First-principles data

We ran r2SCAN+rVV10 on a sheet of Ge2SeTe and found that its computed Eg^dir is 0.814 eV.

We ran HSEsol on 6H-ZnS (No. 186) (initial structure: P63mc) and found that its computed Eg^dir is 3.261 eV. In the lab, ZnS (P63mc) shows a band gap of 3.84 eV (6H).

When rhombohedral ordered Cd0.5Zn0.5Te (No. 160) is calculated with rVV10, the computed Eg^dir is 0.628 eV.

When rock-salt CsI (+3% biaxial (001) strain at constant perpendicular cell length) is calculated with GW (G₀W₀@PBE), the computed Eg^dir is 5.868 eV. Experimentally, unstrained CsI (Pm-3m) has a band gap of 6.14 eV (9 K, three-photon spectroscopy).

We ran DFT (LDA) on AlNbN2Br2 (Pm) and found that its computed Eg^dir is 1.860 eV.

We ran HSE06@PBE on triclinic InGa3Al2P2As4 (No. 1) and found that its computed Eg^dir is 1.814 eV.

When InAl5As6 (P3m1) (+1.2% shear strain between [1-100] and [11-20]) is calculated with HSE06@PBE, the computed Eg^dir is 1.792 eV.

We ran HSE06@PBE on hexagonal LaKO2 (No. 194) (at 1 GPa) and found that its computed Eg^dir is 2.795 eV.